Computed values

tetragonal BiOBr (space group P4/nmm) | r2SCAN shifted to the HSE06 gap with spin–orbit coupling | ordinary-ray index of refraction at a wavelength of 589 nm: 2.79 | index of refraction along c at a wavelength of 589 nm: 2.49 [experiment: BiOBr (layered BiOBr, P4/nmm): refractive index = 2.2 (nanostructure, at 1550 nm, in the basal plane, spectral ellipsometry)]
ZnCrPuO6 (space group P-31c) | r2SCAN meta-GGA | hole effective density of states (Nv) at 300 K: 3.8e+20 cm⁻³ | valence-band separation Ev1 − Ev2 within the VBM spin channel: 0.00 eV | depth of the opposite-spin valence-band top below the VBM: 1.12 eV
Ag2CdGeS4 (space group I-42m) | r2SCAN meta-GGA | Ge 4p electron count per atom (filled states): 2.1 | S 3p electron count per atom (filled states): 4.8 | band center ε_3p − E_VBM of occupied S states: -3.07 eV
TaV2B4 (space group Immm) | r2SCAN meta-GGA | real relative permittivity (n² − k²) at 633 nm: -1.7 | absorptive part ε2 of the complex permittivity for 633 nm light: 20
Hf5Ge3P (space group P63/mcm) | r2SCAN meta-GGA | Hf 5d electron count per atom (filled states): 3.2 | centre of gravity of the occupied Hf 5d states with respect to the Fermi energy: -2.57 eV | Ge 4s electron count per atom (filled states): 1.3 | centre of gravity of the occupied Ge 4s states with respect to the Fermi energy: -9.19 eV | Ge 4p electron count per atom (filled states): 3.0 | centre of gravity of the occupied Ge 4p states with respect to the Fermi energy: -3.16 eV
Y6GeTe2Se3 (space group C2/m) | r2SCAN+rVV10 | real relative permittivity (n² − k²) at 633 nm: 2.9 | absorptive part ε2 of the complex permittivity for 633 nm light: 4.6
TaNi6Zn (space group P4/mmm) | r2SCAN meta-GGA | Ta 5d electron count per atom (filled states): 4.1 | centre of gravity of the occupied Ta 5d states with respect to the Fermi energy: -3.54 eV | Ni 3d electron count per atom (filled states): 8.9 | centre of gravity of the occupied Ni 3d states with respect to the Fermi energy: -2.00 eV | Zn 3d electron count per atom (filled states): 10 | centre of gravity of the occupied Zn 3d states with respect to the Fermi energy: -7.23 eV
La3Co2Ga3 (space group C2/m) | r2SCAN meta-GGA (remark: metallic, and in good metals electrons carry most of the heat) | bulk-to-shear modulus ratio: 2.10 | longitudinal wave velocity: 3.91 km/s | speed of sound (transverse waves): 2.11 km/s | mean acoustic wave velocity: 2.36 km/s | Debye temperature TD: 251 K | theoretical minimum κL: 0.58 W/(m·K)
HfTiCoCu (space group F-43m) | r2SCAN meta-GGA | Hf 5d electron count per atom (filled states): 3.3 | centre of gravity of the occupied Hf 5d states with respect to the Fermi energy: -2.48 eV | Ti 3d electron count per atom (filled states): 2.9 | centre of gravity of the occupied Ti 3d states with respect to the Fermi energy: -1.88 eV | Co 3d electron count per atom (filled states): 7.7 | centre of gravity of the occupied Co 3d states with respect to the Fermi energy: -2.60 eV
Ti3Au4Al2 (space group P-3m1) | r2SCAN meta-GGA | Ti 3d electron count per atom (filled states): 2.9 | centre of gravity of the occupied Ti 3d states with respect to the Fermi energy: -2.01 eV | Au 5d electron count per atom (filled states): 9.6 | centre of gravity of the occupied Au 5d states with respect to the Fermi energy: -5.62 eV | Al 3p electron count per atom (filled states): 2.8 | centre of gravity of the occupied Al 3p states with respect to the Fermi energy: -3.76 eV
Ti4GaGeN2 (space group P-6m2) | r2SCAN meta-GGA | compression modulus: 177 GPa
La5Zn4Ge (space group P4/mmm) | r2SCAN meta-GGA | spectral reflectance R(λ) at 450 nm: 56 % | spectral reflectance R(λ) at 550 nm: 61 % | spectral reflectance R(λ) at 633 nm: 58 % | spectral reflectance R(λ) at 650 nm: 58 %
Ca8As5Se (space group I-4) | r2SCAN+rVV10 | cell volume per atom: 25 Å³/atom
Sr3BCNCl2 (space group Pnma) | r2SCAN meta-GGA | avg. Bader charge (Sr): 1.53 e | avg. Bader charge (B): 1.81 e | avg. Bader charge (C): -2.51 e | avg. Bader charge (N): -2.19 e | avg. Bader charge (Cl): -0.85 e
Ho2CuB8O16 (space group Pbam) | r2SCAN meta-GGA (remark: 4f levels left out) | formation energy relative to the convex hull: 23 meV atom⁻¹ | density ρ: 4.65 g/cc | M_tot (excl. 4f): 1 μB per formula unit
DyPtF7 (space group P21/c) | r2SCAN meta-GGA | energy offset between the first and second valence bands: 0.00 eV